{"compound": "Mo3ReS8", "space_group": "Imm2, orthorhombic", "system": "-0.75% uniaxial deformation along [100]", "method": "PBE+D3(BJ)", "atomic volume [A^3/atom]": 17}
{"compound": "HfSe2", "space_group": "P21/c, monoclinic", "method": "PBE+D3(BJ)", "atomic volume [A^3/atom]": 22}
{"compound": "Sc3GaC", "space_group": "Pm-3m", "method": "RPBE", "atomic volume [A^3/atom]": 18}
{"compound": "SnGeSi10", "space_group": "Cm, monoclinic", "system": "-3% biaxial strain parallel to (100)", "method": "AM05", "atomic volume [A^3/atom]": 20}
{"compound": "TaGe", "space_group": "F-43m, cubic", "method": "DFT-r2SCAN", "atomic volume [A^3/atom]": 25}
{"compound": "ZnTlGaO4", "space_group": "R3m, rhombohedral", "method": "SevenNet-l3i5+D3(BJ) (machine-learned potential)", "atomic volume [A^3/atom]": 13}
{"compound": "TiO2-II", "space_group": "Pbcn, orthorhombic", "system": "+0.5% uniaxial deformation along [001]", "method": "Buckingham (force field)", "atomic volume [A^3/atom]": 10, "lab value": "unstrained TiO2 (P42/mnm): volume 10.41 Å³/atom (diffraction)"}
{"compound": "NbVO4", "space_group": "Cmmm, orthorhombic", "method": "PET-OMat-S (machine-learned potential)", "atomic volume [A^3/atom]": 12}
{"compound": "PtAu", "space_group": "P-6m2", "system": "+0.5% uniaxial strain along [0001]", "method": "MS2", "atomic volume [A^3/atom]": 16}
{"compound": "BPO4", "space_group": "C2, monoclinic", "method": "MACE-MPA-0 (machine-learned potential)", "atomic volume [A^3/atom]": 12, "lab value": "BPO4 (P3121): volume 9.48 Å³/atom (diffraction)"}
{"compound": "LiGaF4", "space_group": "R-3m, rhombohedral", "method": "DFT-PBE", "atomic volume [A^3/atom]": 11}
{"compound": "Zn", "space_group": "Fm-3m", "method": "revPBE", "atomic volume [A^3/atom]": 16, "lab value": "Zn (P63/mmc): volume 15.21 Å³/atom (diffraction)"}
{"compound": "ScAlN2", "space_group": "P4/mmm, tetragonal", "system": "-1.5% biaxial strain parallel to (100)", "method": "PET-MAD-S 1.6+D3(BJ) (machine-learned potential)", "atomic volume [A^3/atom]": 10}
{"compound": "hcp Sc", "system": "under 3 GPa", "method": "MACE-MPA-0 (machine-learned potential)", "atomic volume [A^3/atom]": 23, "lab value": "Sc (P63/mmc) at ambient pressure: volume 25.00 Å³/atom (diffraction)"}
{"compound": "sinoite (Si2N2O)", "system": "+1% biaxial strain parallel to (001)", "method": "DFT-PBEsol", "atomic volume [A^3/atom]": 12, "lab value": "unstrained Si2N2O (Cmc21): volume 11.76 Å³/atom (diffraction)"}
{"compound": "Ti2NbC2N", "space_group": "I4mm", "system": "-1.5% uniaxial strain along [100]", "method": "DFT-PBEsol", "atomic volume [A^3/atom]": 10}
{"compound": "MnFe", "space_group": "P4/mmm, tetragonal", "system": "-3% biaxial strain parallel to (100)", "method": "DFT-PBE", "remark": "doubtful", "atomic volume [A^3/atom]": 10}
{"compound": "Co2PdNiGe4", "space_group": "Pm, monoclinic", "system": "+1.5% biaxial strain parallel to (001)", "method": "DFT-PBEsol", "atomic volume [A^3/atom]": 14}
{"compound": "MnZnAl4Te8", "space_group": "C2, monoclinic", "system": "-0.5% biaxial strain parallel to (001)", "method": "DFT-PBEsol", "atomic volume [A^3/atom]": 30}
{"compound": "GeSi2N4", "space_group": "P21/m", "method": "DFT-PBEsol", "atomic volume [A^3/atom]": 11}
{"compound": "SnSi4C5", "space_group": "P3m1, trigonal", "system": "+3% uniaxial deformation along [11-20]", "method": "DFT-PBEsol", "atomic volume [A^3/atom]": 12}
{"compound": "trigonal BaSi2", "space_group": "P-3m1", "method": "DFT (LDA)", "atomic volume [A^3/atom]": 24, "lab value": "volume 25.20 Å³/atom (diffraction)"}
{"compound": "Ni6GaSi", "space_group": "P4/mmm, tetragonal", "system": "+2% uniaxial deformation along [110]", "method": "SevenNet-l3i5 (machine-learned potential)", "atomic volume [A^3/atom]": 11}
{"compound": "ZrSnS4", "space_group": "P2/m", "method": "PET-OMAD-S+D3(BJ) (machine-learned potential)", "atomic volume [A^3/atom]": 21}
{"compound": "Zr2AlC MAX phase", "space_group": "P63/mmc, hexagonal", "system": "-3% biaxial strain parallel to (0001)", "method": "DFT-r2SCAN", "atomic volume [A^3/atom]": 17}
{"compound": "Ti3Ta5C4", "space_group": "P3m1, trigonal", "system": "-1% biaxial strain parallel to (0001)", "method": "DFT-r2SCAN", "atomic volume [A^3/atom]": 13}
{"compound": "CoAgAl", "space_group": "P3m1, trigonal", "system": "+0.8% biaxial strain parallel to (0001)", "method": "CHGNet 0.3.0 (machine-learned potential)", "atomic volume [A^3/atom]": 15}
{"compound": "InGaSb2", "space_group": "Cc, monoclinic", "method": "PET-MAD-S 1.6+D3(BJ) (machine-learned potential)", "atomic volume [A^3/atom]": 31}
{"compound": "LaIrGe3", "space_group": "I4mm, tetragonal", "method": "DFT-PBEsol", "atomic volume [A^3/atom]": 20}
{"compound": "B2 NiAl", "method": "DFT-r2SCAN", "atomic volume [A^3/atom]": 12, "lab value": "volume 11.96 Å³/atom (diffraction)"}
{"compound": "fcc Li", "method": "SCAN", "atomic volume [A^3/atom]": 21, "lab value": "volume 21.35 Å³/atom (diffraction)"}
{"compound": "Ba2ZrPbO6", "space_group": "Fm-3m, cubic", "system": "-2% biaxial strain parallel to (111)", "method": "DFT-PBEsol", "atomic volume [A^3/atom]": 15}